## černýite (copper cadmium tin sulfide)
DFT-LDA results
remark: doubtful: the gap is so narrow that the bands may be crossed or inverted
calculated lowest direct band-gap energy E_dir: 0.083 eV
measured: band gap = 1.4 eV (tetragonal)

## RuNiGe2 (P4/mmm)
GGA-PBEsol results
bulk elastic modulus: 194 GPa

## AgHg2InSe2S2 (Cm)
r2SCAN meta-GGA results
lowest zone-center optical phonon frequency (negative if imaginary): 14.55 cm^-1

## RbMoF6 (R-3, no. 148)
r2SCAN+rVV10 results
largest single-site spin moment (m_max): 0.612 μB

## ScAl2N3 (I-4m2, no. 119), uniaxial strain ∥ [100]: -2.25%, transverse dimensions constant
GAM results
strain energy E_s: 6.547 meV atom⁻¹
axial stress under uniaxial loading (tensile positive): -7.620 GPa

## Ba4GeS5 (I4, no. 79)
PET-MAD-S 1.6 (machine-learned potential) results
remark: without LO-TO splitting
highest-frequency Γ mode without LO–TO splitting: 269 cm^-1

## La4Sc (R-3m, no. 166), P = 2 GPa
HSE06 hybrid DFT results
lowest zone-center optical phonon frequency (negative if imaginary): 29.53 cm^-1

## CsRb4Cl5 (Immm, no. 71)
HSE12s results
calculated band gap E_g: 6.22 eV

## Pb2SnSTeSe (Imm2)
r2SCAN meta-GGA results
remark: doubtful
hole effective mass (harmonic mean over directions): 0.123 m_e

## H2GaBr5 (P1, no. 1)
PET-OMat-S+D3(BJ) (machine-learned potential) results
Hill-averaged shear modulus G_H: 5.16 GPa
polycrystalline Young's modulus (Hill): 12.38 GPa
Poisson's ratio (Voigt–Reuss–Hill average): 0.199

## CoNi3Ga4Ge4 (I-42m)
PET-OMat-S (machine-learned potential) results
Hill-averaged shear modulus G_H: 47.60 GPa
polycrystalline Young's modulus (Hill): 124.2 GPa
highest zone-center phonon frequency of the computed cell: 261.0 cm^-1
mixing enthalpy with respect to P4/nmm CoGaGe and P4/nmm NiGaGe: 5.774 meV atom⁻¹
Poisson's ratio (Voigt–Reuss–Hill average): 0.305
longitudinal sound velocity v_l (polycrystalline): 4.756 km/s

## BeCd2S2Se (Imm2)
r2SCAN meta-GGA results
formation energy per atom: -0.81 eV per atom

## VRh (Cmmm, no. 65), uniaxial strain ∥ [001]: +1.6%, transverse dimensions constant
r2SCAN meta-GGA results
electronic density of states near the Fermi level (within about 0.2 eV): 0.574 states/eV per atom
mean magnitude of the group velocity on the Fermi surface: 3.029 10⁵ m/s
strain energy E_s: 4.091 meV atom⁻¹
axial stress under uniaxial loading (tensile positive): 6.011 GPa

## YTa2Ge2 (I4/mmm, no. 139)
DFT-LDA results
atomic volume: 18.7 Å³ per atom

## Ca2MgS3 (P-3m1)
GLLB-SC results
calculated band gap E_g: 4.81 eV

## Ta2Co (I4/mcm, no. 140), (110) plane strained biaxially by -1%
EAM (force field) results
atomic volume: 15.6 Å³ per atom
measured: unstrained Ta2Co (I4/mcm): volume = 15.49 Å³/atom (diffraction)

## In3AsSb2 (Imm2, no. 44)
PET-MAD-S 1.6 (machine-learned potential) results
atomic volume: 32.6 Å³ per atom

## ScGaSe2O6F2 (Pm, no. 6)
r2SCAN meta-GGA results
formation energy per atom: -1.98 eV per atom

## AgPdO2 (Pmmm, no. 47)
GGA-PBEsol results
electronic density of states near the Fermi level (within about 0.2 eV): 0.425 states/eV per atom
mean magnitude of the group velocity on the Fermi surface: 3.305 10⁵ m/s
intraband plasma frequency ω_p (isotropic average): 3.242 eV
direction-averaged ρλ: 18.09 10⁻¹⁶ Ω m²

## MgZr2Ti (P4/mmm)
HSE06 hybrid DFT results
θ_D from elastic constants: 373.1 K

## YSc2InN4 (I-4m2)
GGA-PBEsol results
θ_D from elastic constants: 660.0 K

## Ba2ZrSnO6 (Fm-3m, no. 225)
HSE06 hybrid DFT results
calculated band gap E_g: 5.87 eV
measured: BaZr0.5Sn0.5O3 (alloy, Pm-3m): band gap = 4.2 eV (UV-vis diffuse reflectance at room temperature)

## MgHfAgZn (F-43m)
HSE06 hybrid DFT results
formation energy per atom: -0.09 eV per atom

## HfWNbC3 (I4mm, no. 107)
r2SCAN meta-GGA results
formation energy per atom: -0.53 eV per atom